Computed values

Mn$_{3}$Sn (space group No. 194) was studied in optB86b-vdW, where its isotropic modulus of rigidity equals 55.3 GPa, its Young's modulus of a randomly oriented polycrystal equals 144 GPa, its isotropic transverse contraction ratio equals 0.305, its elastic stiffness coefficient c$_{11}$ equals 226 GPa, its elastic stiffness coefficient c$_{12}$ equals 89.7 GPa and its elastic stiffness coefficient c$_{13}$ equals 59.3 GPa. Measurements on Mn3Sn (P63/mmc) find a C13 of 18.1 GPa (hexagonal kagome, antiferromagnetic, single crystal, 300 K, resonant ultrasound spectroscopy).
Within r2SCAN+D4, alpha-CsCl (space group No. 221) is found to have an isotropic modulus of rigidity of 11.4 GPa, a Young's modulus of a randomly oriented polycrystal of 28.5 GPa, an isotropic transverse contraction ratio of 0.252, an elastic stiffness coefficient c$_{11}$ of 38.1 GPa, an elastic stiffness coefficient c$_{12}$ of 9.6 GPa and an elastic stiffness coefficient c$_{13}$ of 9.6 GPa. As measured, it has a shear modulus of 10 GPa, a Young's modulus of 25 GPa (cubic, 293 K, polycrystal average from single-crystal data), a Poisson's ratio of 0.27 (cubic, 293 K, polycrystal average from single-crystal data), a C11 of 36.7 GPa (single crystal, 300 K) and a C12 of 8.82 GPa (CsCl type, single crystal, 298 K).
inverse spinel MgFe$_{2}$O$_{4}$ (space group No. 74) was studied in r2SCANh, where its isotropic modulus of rigidity equals 86.5 GPa, its Young's modulus of a randomly oriented polycrystal equals 225 GPa and its isotropic transverse contraction ratio equals 0.303. Experimentally, MgFe2O4 (alloy, Fd-3m) has a shear modulus of 80.1 GPa (ultrasonics at 300 MPa).
ScAlO$_{3}$ perovskite was studied in r²SCAN, where its isotropic modulus of rigidity equals 132 GPa, its Young's modulus of a randomly oriented polycrystal equals 331 GPa, its isotropic transverse contraction ratio equals 0.259, its elastic stiffness coefficient c$_{11}$ equals 460 GPa, its elastic stiffness coefficient c$_{12}$ equals 159 GPa and its elastic stiffness coefficient c$_{13}$ equals 140 GPa. Experimentally, it has a shear modulus of 140 GPa (perovskite, isotropic aggregate).
rutile MgF2 (space group P42/mnm) was studied in optB88-vdW, where its isotropic modulus of rigidity equals 51.7 GPa, its Young's modulus of a randomly oriented polycrystal equals 132 GPa, its isotropic transverse contraction ratio equals 0.277, its elastic stiffness coefficient c$_{11}$ equals 134 GPa, its elastic stiffness coefficient c$_{12}$ equals 90.2 GPa and its elastic stiffness coefficient c$_{13}$ equals 60.8 GPa. Experiment gives it a shear modulus of 53.9 GPa, a Young's modulus of 139 GPa, a Poisson's ratio of 0.269, a C11 of 138 GPa (single crystal), a C12 of 88 GPa (single crystal) and a C13 of 63.5 GPa (298 K, ultrasonic pulse superposition).
Pd (space group Fm-3m) was studied in r2SCAN+D4, where its isotropic modulus of rigidity equals 60.1 GPa, its Young's modulus of a randomly oriented polycrystal equals 163 GPa, its isotropic transverse contraction ratio equals 0.357, its elastic stiffness coefficient c$_{11}$ equals 243 GPa, its elastic stiffness coefficient c$_{12}$ equals 164 GPa and its elastic stiffness coefficient c$_{13}$ equals 164 GPa. Measurements on it find a shear modulus of 43 GPa (polycrystal, coarse-grained, fully dense), a Young's modulus of 117 GPa (cold worked), a Poisson's ratio of 0.39 (296 K, annealed), a C11 of 227.1 GPa (cubic, single crystal) and a C12 of 176 GPa (cubic, single crystal, 298 K, adiabatic).
Within optB86b-vdW, Ni$_{3}$Sn$_{4}$ (space group No. 12) is found to have an isotropic modulus of rigidity of 50.4 GPa, a Young's modulus of a randomly oriented polycrystal of 131 GPa, an isotropic transverse contraction ratio of 0.295, an elastic stiffness coefficient c$_{11}$ of 187 GPa, an elastic stiffness coefficient c$_{12}$ of 70.0 GPa and an elastic stiffness coefficient c$_{13}$ of 65.1 GPa. Experiment gives it a shear modulus of 45 GPa, a Young's modulus of 135.3 GPa and a Poisson's ratio of 0.33 (static compression test).
Si$_{2}$ON$_{2}$ (space group No. 36) was studied in HSE, where its isotropic modulus of rigidity equals 102 GPa, its Young's modulus of a randomly oriented polycrystal equals 247 GPa, its isotropic transverse contraction ratio equals 0.215, its elastic stiffness coefficient c$_{11}$ equals 336 GPa, its elastic stiffness coefficient c$_{12}$ equals 90.4 GPa and its elastic stiffness coefficient c$_{13}$ equals 58.6 GPa. In the lab, it shows a shear modulus of 90.6 GPa (polycrystal, 100% dense, ultrasonic pulse-echo overlap and resonance), a Young's modulus of 216.5 GPa (polycrystal, 100% dense, ultrasonic pulse-echo overlap and resonance) and a Poisson's ratio of 0.2 (polycrystal, 100% dense, ultrasonic pulse-echo overlap and resonance).
Within HSE, galenobismutite (PbBi$_{2}$S$_{4}$) (remark: it relaxed far from the starting structure) is found to have an isotropic modulus of rigidity of 18.2 GPa, a Young's modulus of a randomly oriented polycrystal of 45.0 GPa, an isotropic transverse contraction ratio of 0.239, an elastic stiffness coefficient c$_{11}$ of 35.5 GPa, an elastic stiffness coefficient c$_{12}$ of 14.5 GPa and an elastic stiffness coefficient c$_{13}$ of 1.2 GPa.
xenotime HoPO$_{4}$ was studied in optB88-vdW, where its isotropic modulus of rigidity equals 66.3 GPa, its Young's modulus of a randomly oriented polycrystal equals 174 GPa, its isotropic transverse contraction ratio equals 0.310, its elastic stiffness coefficient c$_{11}$ equals 288 GPa, its elastic stiffness coefficient c$_{12}$ equals 30.9 GPa and its elastic stiffness coefficient c$_{13}$ equals 99.8 GPa. As measured, it has a Young's modulus of 170 GPa (polycrystal, 98% dense) and a Poisson's ratio of 0.299 (polycrystal, 98% dense).
zincblende CdS (space group No. 216) was studied in vdW-DF-cx, where its isotropic modulus of rigidity equals 15.7 GPa, its Young's modulus of a randomly oriented polycrystal equals 43.2 GPa, its isotropic transverse contraction ratio equals 0.380, its elastic stiffness coefficient c$_{11}$ equals 71.1 GPa, its elastic stiffness coefficient c$_{12}$ equals 54.3 GPa and its elastic stiffness coefficient c$_{13}$ equals 54.3 GPa. As measured, CdS (P63mc) has a Young's modulus of 41 GPa (polycrystal, 298 K). As measured, CdS (hexagonal, P63mc) has a shear modulus of 15 GPa (293 K, polycrystal average from single-crystal data) and a Poisson's ratio of 0.38 (293 K, polycrystal average from single-crystal data).
Within r²SCAN, YAG (Y$_{3}$Al$_{5}$O$_{12}$) is found to have an isotropic modulus of rigidity of 113 GPa, a Young's modulus of a randomly oriented polycrystal of 283 GPa, an isotropic transverse contraction ratio of 0.248, an elastic stiffness coefficient c$_{11}$ of 336 GPa, an elastic stiffness coefficient c$_{12}$ of 113 GPa and an elastic stiffness coefficient c$_{13}$ of 113 GPa. In experiments on it, the shear modulus is 113 GPa, the Young's modulus is 284 GPa (ceramic), the Poisson's ratio is 0.25 (garnet, single crystal, average from measured elastic constants, Brillouin scattering), the C11 is 334 GPa (single crystal, 298 K) and the C12 is 111.2 GPa (garnet, single crystal, 300 K).